Calculated properties

GW (G0W0@r2SCAN) predicts that Lu2Ti2O7 [C2/m] has a calculated VBM–CBM gap of 6.26 eV.
HSE06 gives BaO₃Sn₂ [No. 15] a calculated VBM–CBM gap of 1.73 eV.
HSE06 predicts that FeMnScSi₂ [No. 119] has a calculated VBM–CBM gap of 0.00 eV.
HSE06 gives Sn4Se3S2 [C2/m] a calculated VBM–CBM gap of 0.00 eV.
HSE06 gives BCaCo₂P [No. 107] a calculated VBM–CBM gap of 0.00 eV.
r2SCAN predicts that MgSc₃Zn₄ [No. 139] has a calculated VBM–CBM gap of 0.00 eV.
HSE06 gives AlFeH₆K [No. 149] a calculated VBM–CBM gap of 3.54 eV.
r2SCAN predicts that AlCu₂Y [No. 225] has a calculated VBM–CBM gap of 0.00 eV.
HSE06 predicts that La₅O₁₂Rh₂ [No. 12] has a calculated VBM–CBM gap of 0.67 eV.
HSE06 predicts that AgAsHfO₅ [No. 15] has a calculated VBM–CBM gap of 3.71 eV.
HSE06 predicts that C₁₃H₂₈N₂O₁₃ [No. 1] has a calculated VBM–CBM gap of 6.97 eV.
HSE06 gives ClCr₂IS₂ [No. 25] a calculated VBM–CBM gap of 1.40 eV.
r2SCAN predicts that Hf3ZrCN3 [Pm-3m] has a calculated VBM–CBM gap of 0.00 eV.
r2SCAN predicts that Pr3ReO8 [P21/c] (remark: 4f levels left out) has a calculated VBM–CBM gap of 2.20 eV.
HSE06 gives Na2NiTeO6 [P-31c] a calculated VBM–CBM gap of 3.27 eV.
HSE06 predicts that TiFeRuGe [F-43m] has a calculated VBM–CBM gap of 1.34 eV.
HSE06 predicts that Br₈CsNpSn₂ [No. 2] has a calculated VBM–CBM gap of 2.97 eV.
r2SCAN predicts that Be₄CrIr [No. 216] has a calculated VBM–CBM gap of 0.00 eV.
r2SCAN+rVV10 predicts that NbP₄Rb₅Sr [No. 9] has a calculated VBM–CBM gap of 1.15 eV.
HSE06 predicts that silicon arsenide [No. 166] has a calculated VBM–CBM gap of 1.07 eV. In the lab, SiAs (C2/m) shows a band gap of 1.45 eV (powder, diffuse reflectance).
HSE06 predicts that CaSbTe2F [P4/nmm] has a calculated VBM–CBM gap of 0.00 eV.
HSE06 predicts that Br₆SeTl₂ [No. 87] has a calculated VBM–CBM gap of 2.31 eV.
HSE06 gives Sr2MnGaS5 [P1] a calculated VBM–CBM gap of 1.31 eV.
HSE06 predicts that HfO₆ScTa [No. 102] has a calculated VBM–CBM gap of 5.12 eV.
HSE06 gives Bi₂O₆PdZn [No. 146] a calculated VBM–CBM gap of 1.78 eV.
HSE06 predicts that Ni2P2Se3S3 [P1] has a calculated VBM–CBM gap of 2.66 eV.
HSE06 gives Ca₃Mg₄O₂₄Si₈Sr [No. 3] a calculated VBM–CBM gap of 6.96 eV.
r2SCAN+rVV10 predicts that C₁₁H₁₁BrO₂S [No. 9] has a calculated VBM–CBM gap of 3.66 eV.
HSE06 predicts that Br₆KMnNa₂ [No. 1] has a calculated VBM–CBM gap of 1.14 eV.
r2SCAN+U predicts that F₄Mn₃O₂ [No. 136] has a calculated VBM–CBM gap of 1.79 eV.
HSE06 predicts that InRhZnZr [No. 216] has a calculated VBM–CBM gap of 0.00 eV.
HSE06 predicts that C11H10O4 [P-1] has a calculated VBM–CBM gap of 3.22 eV.